First-principles data

| crystal | symmetry | system | theory | remark | result | expt. |
|---|---|---|---|---|---|---|
| zincite (zinc(II) oxide) | - | - | DFT (PBE) | without LO-TO splitting | highest zone-center phonon frequency 508 cm-1 | highest zone-centre phonon 551.7 cm⁻¹ (single crystal, 10 K, inelastic neutron scattering) |
| Hf2SiC | P4/mmm | - | PET-OMAD-S (machine-learned potential) | - | elastic constant C44 47.44 GPa; Poisson's ratio (Hill average) 0.295; longitudinal speed of sound in a polycrystal 5.143 km/s; transverse speed of sound in a polycrystal 2.775 km/s; elastic Debye temperature 370.3 K | - |
| As3 Ga2 In5 P4 | #160 | - | GFN1-xTB (tight binding) | - | lowest optical phonon at the zone centre (negative if imaginary) 13.11 cm⁻¹ | - |
| GeSe | - | sheet, +2% biaxial strain in its plane | DFT (PBEsol) | - | lowest optical phonon at the zone centre (negative if imaginary) 70.40 cm⁻¹ | - |
| Ga1 Na1 O6 Zr2 | #123 | - | revPBE | - | density of states within about 0.2 eV of the Fermi level 0.483 states/eV per atom | - |
| Nb1 S1 Se1 | #160 | ε_biax = -1.6% in the (0001) plane | GFN1-xTB (tight binding) | - | density of states within about 0.2 eV of the Fermi level 1.387 states/eV per atom; mean Fermi velocity 1.328 10⁵ m/s; energy relative to the unstrained cell 2.816 meV/atom; mean in-plane stress, positive in tension -1.953 GPa | - |
| Ca1 Ga3 H3 Sn3 Sr2 | #146 | - | DFT (PBEsol) | - | elastic Debye temperature 302.7 K | - |
| C2 Mg1 Y2 | #187 | - | rev-vdW-DF2 | doubtful: it includes the strain energy of another functional's geometry | formation energy 0.1 eV/atom | - |